Ag3PS4 in I-42m was studied in BEEF-vdW, where its cell volume per atom equals 22.9 Å^3/atom. In experiments on Ag3PS4 (Pmn21), the volume is 21.32 Å³/atom (diffraction). Within PBEsol, tetragonal Ba₂SeH₂ in I4/mmm, #139 is found to have a ΔEf of -1.13 eV/atom.